First-principles data

| crystal | symmetry | system | expt. | theory | remark | volume per atom [A^3/atom] |
|---|---|---|---|---|---|---|
| monoclinic ordered Sn0.5Ge0.4Si0.1 | Cm, monoclinic | +2% [010] uniaxial strain | - | GFN1-xTB (tight binding) | - | 28.1 |
| trigonal ordered Si0.5Ge0.5 | P3m1, trigonal | +1% (0001) biaxial strain | - | DFT (PBEsol) | - | 21.8 |
| RuAg | Cmmm | at 3 GPa | - | DFT (PBEsol) | - | 14.9 |
| HfTiN2 | P4/mmm | +0.8% uniaxial strain along [110] | - | r2SCAN meta-GGA | - | 10.7 |
| orthorhombic Pb3HfNb2O9 | Cmmm, orthorhombic | +3% [010] uniaxial strain | - | SevenNet-0 (machine-learned potential) | - | 14.2 |
| rhombohedral ordered SnS1.75Se0.25 | R3m, rhombohedral | +1.2% [11-20] uniaxial strain | - | PET-OMat-S (machine-learned potential) | - | 24.8 |
| BiRuFe2O6 | R3 | at 2.5 GPa | - | DFT (PBE) | not the ground state | 11.8 |
| vacancy-ordered double perovskite Cs2TeCl6 | Fm-3m | -0.8% uniaxial strain along [110] | unstrained Cs2TeCl6 (Fm-3m): volume = 31.65 Å³/atom (diffraction) | PET-MAD-S 1.6 (machine-learned potential) | - | 32.5 |
| NbSiC2 | P63mc | - | - | SevenNet-l3i5 (machine-learned potential) | - | 12.4 |
| GeSi2C2Sn | Imm2 | - | - | PET-MAD-S 1.6 (machine-learned potential) | - | 14.9 |
| Sn3GeO8 | I-42m | at 5 GPa | - | rigid-ion Morse (force field) | - | 10.9 |
| cubic antiperovskite Ba3NBi | - | - | - | DFT (PBE) | - | 34.7 |
| monoclinic Ta5TiC6 | C2/m, monoclinic | +3% (001) biaxial strain | - | r2SCAN meta-GGA | - | 11.5 |
| hexagonal SiP2O7 | P63/m, hexagonal | +1% (0001) biaxial strain | unstrained SiP2O7 (P21/c): volume = 10.88 Å³/atom (diffraction) | DFT (PBEsol) | - | 11.9 |
| tetragonal RbNaHI | P4mm, tetragonal | +2% [001] uniaxial strain | - | SevenNet-0 (machine-learned potential) | - | 35.9 |
| rhombohedral AgIn2 | R3m, rhombohedral | at 0.5 GPa | AgIn2 (I4/mcm) at ambient pressure: volume = 22.17 Å³/atom (diffraction) | PET-MAD-S 1.6 (machine-learned potential) | - | 22.4 |
| monoclinic Sr3Ta2S7 | C2/m, monoclinic | at 1 GPa | - | r²SCAN+rVV10 | - | 23.0 |
| β-CsCl | - | +2% [110] uniaxial strain | unstrained CsCl (Fm-3m): volume = 43.24 Å³/atom (diffraction) | PET-OMAD-S (machine-learned potential) | - | 41.1 |
| monoclinic ordered PtSi0.75Ge0.25 | Pm, monoclinic | -3% (001) biaxial strain | - | PET-OMAD-S (machine-learned potential) | - | 14.8 |
| rhombohedral InGaSeTe | R3m, rhombohedral | - | - | PBE+D3(BJ) | - | 29.6 |
| trigonal YCuOTe | P3m1, trigonal | - | - | DFT (PBEsol) | - | 20.5 |
| 2H-CuScO2 | P63/mmc | -3% biaxial strain in the (0001) plane | unstrained CuScO2 (P63/mmc): volume = 12.74 Å³/atom (290 K, diffraction) | rigid-ion Morse (force field) | - | 12.1 |
| trigonal ordered Hf0.6Zr0.4Se2 | P-3m1, trigonal | +1% (0001) biaxial strain | - | PBE+D3(BJ) | - | 24.7 |
| trigonal W2MoS6 | P3m1, trigonal | - | - | rVV10 | - | 18.5 |